| Crystal | Space group | Case | Functional | Remark | Result | observed |
|---|---|---|---|---|---|---|
| rhombohedral ordered SnS₀.₂₅Se₀.₅Te₀.₂₅ | R3m | - | hybrid DFT (HSE06) | - | calculated band gap 0.3 eV | - |
| Hf2SnS4Se2 | Cm | - | N12 | doubtful | mean electronic relative permittivity 9.747; long-wavelength refractive index (mean over directions) 3.122 | - |
| trigonal InAl₂N₃ | P3̄m1 | uniaxial [11̄00] strain of +1% | DFT (PBEsol) | - | lowest optical phonon at the zone centre (negative if imaginary) 152.7 cm⁻¹; mean lattice thermal conductivity at 300 K 13.59 W/(m K); lattice thermal conductivity across the c axis at 300 K 14.53 W/(m K); lattice thermal conductivity along the c axis at 300 K 11.70 W/(m K); mean lattice thermal conductivity at 300 K with a single isotope of each element 13.60 W/(m K) | - |
| tetragonal Ti₃Mo₂Al | P4/mmm | - | DFT (PBEsol) | - | elastic constant C33 222.9 GPa; elastic constant C44 22.17 GPa; Drude plasma energy (mean over directions) 5.215 eV; Drude plasma energy (in the basal plane) 6.020 eV; Drude plasma energy (along c) 3.016 eV; resistivity times mean free path, ρλ (mean over directions) 7.734 10⁻¹⁶ Ω m² | - |
| VZr2Se2S4 | C2/m | - | r2SCAN+D3(BJ) | - | volume 22 Å³ per atom | - |
| SrZnAsI | R-3m | - | r2SCAN+D3(BJ) | - | hole mass (harmonic mean over directions) 0.311 m_e | - |
| hexagonal SrAuAs | P6₃/mmc | - | DFT (PBEsol) | - | bulk modulus 64 GPa | - |
| L21 VFe₂Si | - | at 7.5 gigapascals | DFT (r2SCAN) | - | density of states within about 0.2 eV of the Fermi level 0.788 states/eV per atom; mean Fermi velocity 1.686 10⁵ m/s; spin polarisation near the Fermi level 88.48 %; largest spin moment on one atom 0.643 μB | - |
| Ca2SnTe3 | Immm | +2% uniaxial strain along [010] | DFT (r2SCAN) | without LO-TO splitting | highest zone-center phonon frequency 180 cm⁻¹ | - |
| B2 rhodium aluminide | Pm3̄m | -3% (110) biaxial strain | hybrid DFT (HSE06) | - | volume 13 Å³ per atom | - |
| orthorhombic Ti₂MoAl₅ | Pmm2 | - | DFT (r2SCAN) | - | density 4.372 g/cm³; mean distance to the nearest neighbour 2.704 Å; lattice constant a 3.825 Å; lattice constant b 4.070 Å; lattice constant c 7.969 Å; mean distance from the Mo site to its 12 nearest neighbours 2.787 Å | - |
| monoclinic Nb₂WTiC₄ | Cm | - | DFT (PBEsol) | - | density of states within about 0.2 eV of the Fermi level 0.758 states/eV per atom; shear modulus (Hill average) 124.8 GPa; Young's modulus (Hill average) 327.7 GPa; Poisson's ratio (Hill average) 0.313; longitudinal speed of sound in a polycrystal 7.178 km/s; transverse speed of sound in a polycrystal 3.745 km/s | - |
| InAl4Sb4As | Cm | - | PET-MAD-S 1.6+D3(BJ) (machine-learned potential) | - | lowest optical phonon at the zone centre (negative if imaginary) 41.33 cm⁻¹ | - |
| Ta2BP | P63/mmc | - | PET-OMAD-S (machine-learned potential) | - | elastic constant C44 199.5 GPa; Poisson's ratio (Hill average) 0.235; longitudinal speed of sound in a polycrystal 5.742 km/s; transverse speed of sound in a polycrystal 3.379 km/s; elastic Debye temperature 465.1 K | - |
| YNbO4 | P2/c | +1.2% uniaxial strain along [100] | DFT (r2SCAN) | - | calculated smallest direct gap 4.187 eV | unstrained YNbO4 (monoclinic fergusonite, C2/c): band gap 4.56 eV (powder, 300 K, diffuse reflectance) |
| cubic NbCoNiAl | F4̄3m | uniaxial [111] strain of +2% | DFT (PBEsol) | without LO-TO splitting | highest zone-center phonon frequency 334 cm⁻¹ | - |